Computed values

With PBE, we obtain for LaAl2B (P6222) (+1% uniaxial strain along [11-20]) an electronic density of states near the Fermi level (within about 0.4 eV) of 0.484 states/eV per atom, an elastic strain energy of 0.573 meV atom⁻¹ and a tension-positive uniaxial stress of 1.060 GPa.
Calculations on CoNi3Si8 (Cmmm) (+6.75% shear strain between [100] and [001]) with PBEsol yield an electronic density of states near the Fermi level (within about 0.4 eV) of 0.203 states/eV per atom, an elastic strain energy of 8.801 meV atom⁻¹ and a τ of 3.216 GPa.
With PBE, we obtain for YBi2 (Cmce) (+3.6% shear strain between [001] and [100]) an electronic density of states near the Fermi level (within about 0.4 eV) of 0.429 states/eV per atom, an elastic strain energy of 1.357 meV atom⁻¹ and a τ of 0.261 GPa.
Calculations on orthorhombic TiTa₂Al₉ (Fmmm) (+0.5% equibiaxial strain in (001)) with r2SCAN yield an electronic density of states near the Fermi level (within about 0.4 eV) of 0.249 states/eV per atom, an elastic strain energy of 0.830 meV atom⁻¹ and a mean biaxial stress (tension positive) of 1.698 GPa.
Calculations on Pb3HfNb2O9 (Cmmm) (+2% uniaxial strain along [010]) with PBE yield an electronic density of states near the Fermi level (within about 0.4 eV) of 0.322 states/eV per atom, an elastic strain energy of 2.461 meV atom⁻¹ and a tension-positive uniaxial stress of 2.803 GPa.
Experiment gives unstrained LuMn6Sn6 (P6/mmm) an ordered moment of 2.15 μB (for Mn, 2 K, neutron diffraction). Calculations on kagome LuMn6Sn6 (P6/mmm) (+2% biaxial strain in the (0001) plane) with WC yield an electronic density of states near the Fermi level (within about 0.4 eV) of 0.660 states/eV per atom, a spin polarization around the Fermi energy of -15.57 % and a maximum local spin moment of 2.424 μ_B.
Calculations on orthorhombic IrCu₃Al₈ (C222) (-3% equibiaxial strain in (010)) with PBE yield an electronic density of states near the Fermi level (within about 0.4 eV) of 0.359 states/eV per atom and a mean biaxial stress (tension positive) of -7.322 GPa.
Calculations on TaWSn2S8 (Pmm2) with r2SCAN+rVV10 yield an electronic density of states near the Fermi level (within about 0.4 eV) of 0.301 states/eV per atom.